YGaAlN3 (P3m1) by PBE0 -> computed smallest direct gap 3.407 eV
rhombohedral Sb (R-3m) by revPBE (remark: doubtful) -> DOS near EF (about ±0.2 eV) 0.062 states/eV per atom
AsGaLa2Ni2 (Imm2), biaxially strained by +1% in the (001) plane by PBEsol -> largest Ga–ligand distance in the first coordination shell 2.414 angstrom, perpendicular strain ε⊥ along the (001) normal -1.157 %
Ni5Pd3 (I4/mmm), biaxially strained by +1% in the (001) plane by PBEsol -> magnetic moment per atom 0.58 μB/atom
ZrCl, sheet, +1.6% biaxial strain in its plane by PET-OMAD-S (machine-learned potential) (remark: without LO-TO splitting) -> top zone-centre optical mode 297 cm^-1
Ta2O5 (Cmmm), -1% biaxial strain in the (001) plane by rev-vdW-DF2 (remark: doubtful) -> effective mass of electrons 0.40 mₑ
Zr2NC (R-3m) by SevenNet-0 (machine-learned potential) -> atomic volume 12.7 Å³ per atom
RuCu (P-6m2) by PBEsol -> atomic volume 12.6 Å³ per atom
Al4MgO8Zn (F-43m), biaxially strained by -1% in the (111) plane by SevenNet-l3i5 (machine-learned potential) -> E(ε) − E(0) 2.536 meV per atom, mean in-plane normal stress in the tension-positive convention -4.226 GPa
CGe9 (Cm), +3% equibiaxial strain in (010), other strain components zero by GFN1-xTB (tight binding) -> DOS near EF (about ±0.2 eV) 0.040 states/eV per atom, E(ε) − E(0) 20.06 meV per atom, mean in-plane normal stress in the tension-positive convention 4.614 GPa
Al7As6P (Imm2) by HSE06@PBE -> computed bandgap 2.14 eV
Ag3Cu3Sn2 (P-6m2) by r2SCAN -> atomic volume 16.6 Å³ per atom
Sc3YB2N6 (Cm), -3% biaxial strain in the (100) plane, other dimensions held by LDA -> effective mass of electrons 1.00 mₑ
CGe2Si3 (Imm2), uniaxially strained by +2% along [010] by PBE -> largest Ge–ligand distance in the first coordination shell 2.437 angstrom, average Poisson strain -0.429 %
CuF2 (cupric fluoride) (Pbca), uniaxially strained by -0.5% along [100] by LDA+U -> atomic volume 10.0 Å³ per atom [expt.: unstrained CuF2 (P21/c): volume 11.45 Å³/atom (diffraction)]
zinc-blende GeSi (F-43m), biaxially strained by +1% in the (001) plane by r2SCAN -> E(ε) − E(0) 2.145 meV per atom, mean in-plane normal stress in the tension-positive convention 1.591 GPa